{"compound": "lutetium sesquisulfide", "space_group": "R-3c, #167", "method": "PBE", "B_0 [GPa]": 75}
{"compound": "Cs2LiGdI6", "space_group": "P63mc", "method": "PBE", "E_f [eV per atom]": -1.47}
{"compound": "Na2ZnSn", "space_group": "P1", "method": "r2SCAN", "density [g/cm³]": 3.55, "energy above the lowest-energy combination of other phases [meV per atom]": 127, "energy of cohesion [eV per atom]": 1.83, "electronic density of states at the Fermi level N(E_F) [per eV per atom]": 0.20}
{"compound": "infinite-layer SrFeO₂", "method": "r2SCAN+U", "maximum magnetic moment on an individual atom [Bohr magnetons]": 3.38, "volume magnetization μ_0M [T]": 0.00, "energy gain of the FM state over the most stable alternative spin configuration [meV per magnetic atom]": -130, "expt.": "ordered moment 3.6 μB (for Fe, at 10 K, by neutron diffraction, on a powder)"}
{"compound": "Mg₂CrNbO₆", "space_group": "R3, #146", "method": "r2SCAN+rVV10", "E_f [eV per atom]": -2.87}
{"compound": "Cs₂CaCrF₆", "space_group": "P4/mmm, #123", "method": "r2SCAN+U", "maximum magnetic moment on an individual atom [Bohr magnetons]": 3.19, "volume magnetization μ_0M [T]": 0.00, "energy gain of the FM state over the most stable alternative spin configuration [meV per magnetic atom]": -14}
{"compound": "Y3Zr7Si8", "space_group": "P-62m", "method": "r2SCAN", "total magnetic moment per atom [μB per atom]": 0.00}
{"compound": "Sr₂HfZrO₆", "space_group": "P2₁/c, #14", "method": "PBE", "total magnetic moment per atom [μB per atom]": 0.00}
{"compound": "TiVSb", "space_group": "I4/mmm", "method": "PBE", "total magnetic moment per atom [μB per atom]": 0.00}
{"compound": "Hg₂SbTe", "space_group": "C2/m, #12", "method": "r2SCAN", "E_f [eV per atom]": -0.05}
{"compound": "BaMgP₂S₆", "space_group": "P2₁, #4", "method": "PBE", "density [g/cm³]": 2.81, "energy above the lowest-energy combination of other phases [meV per atom]": 62, "energy of cohesion [eV per atom]": 3.79}
{"compound": "BaMg(SO₄)₂", "space_group": "C2/m, #12", "method": "PBE", "density [g/cm³]": 3.34, "energy above the lowest-energy combination of other phases [meV per atom]": -8, "energy of cohesion [eV per atom]": 4.96}